Simulation summary

crystal, symmetry, system, method, atomic volume [Å³/atom], experimental value
SrCaRu2O6, I-42m, +1.2% biaxial strain in the (001) plane, MACE-MPA-0 (machine-learned potential), 12.3, -
tetragonal SnO, -, (001) in-plane biaxial strain of -0.8%, PBE+D3(BJ), 17.3, unstrained SnO (P4/nmm): volume 17.48 Å³/atom (diffraction)
Al1 As6 Ga2 In3, #156, -, PBEsol, 25.5, -
Ir4 Sc1 Sr1, #216, (001) in-plane biaxial strain of +1.5%, SevenNet-l3i5 (machine-learned potential), 18.3, -
SrBi2Mn2O8, R-3, -, PBE+U, 17.8, -
Al3 Cu2 Ir1, #65, (001) in-plane biaxial strain of +3.6%, PET-OMAD-S (machine-learned potential), 13.5, -
Cu2InGaSe4, Fmm2, -, MACE-MPA-0 (machine-learned potential), 24.0, -
Zr4InAlN2, P-6m2, -1% biaxial strain in the (0001) plane, PET-OMAD-S (machine-learned potential), 16.3, -
Co2 Fe1 Mn1 Ni4, #25, -, PBEsol, 10.6, -
t-ZrO₂, -, -, PET-OMat-S+D3(BJ) (machine-learned potential), 11.3, volume 11.16 Å³/atom (diffraction)
LiFe6Ga4, R-3m, -3% biaxial strain in the (0001) plane, MACE-MPA-0 (machine-learned potential), 12.7, -
Nb1 O6 Sc2 Sr1, #155, 6 GPa, PBE, 12.5, -
TlPbCl2Br, Pmma, at 6 GPa, SevenNet-l3i5 (machine-learned potential), 26.7, -
ordered Ga₀.₅Al₁.₅O₃, #146, (0001) in-plane biaxial strain of +0.8%, CHGNet 0.3.0 (machine-learned potential), 9.1, -
Cu1 Li2 N1, #156, under uniaxial strain of +3% in the [112̄0] direction, PBEsol, 10.9, -
spinel LiZnNbO₄, -, -, PBEsol, 11.0, "volume 11.07 Å³/atom (293 K, diffraction)"
Co2 Ge4 In1 La4, #12, -, PBE, 22.9, -
L10 AuCu, #123, -, PBEsol, 14.2, volume 14.39 Å³/atom (diffraction)
hexagonal CuSe, -, -, MACE-MPA-0 (machine-learned potential), 20.6, volume 19.31 Å³/atom (diffraction)
Ga1 N4 Y3, #215, -, PET-MAD-S 1.6 (machine-learned potential), 16.4, -
KBiSn2O6, Amm2, +2% uniaxial strain along [010], SevenNet-0+D3(BJ) (machine-learned potential), 14.0, -
high-temperature clinoenstatite (MgSiO₃), #15, under uniaxial strain of +2% in the [001] direction, rigid-ion Morse (force field), 11.1, unstrained MgSiO3 (Pbca): volume 10.39 Å³/atom (diffraction)
ordered W₀.₅Mo₀.₅S₃, #123, -, LDA, 24.5, -
Hf3Nb3C5, Cm, -2% biaxial strain in the (100) plane, MACE-MPA-0 (machine-learned potential), 12.6, -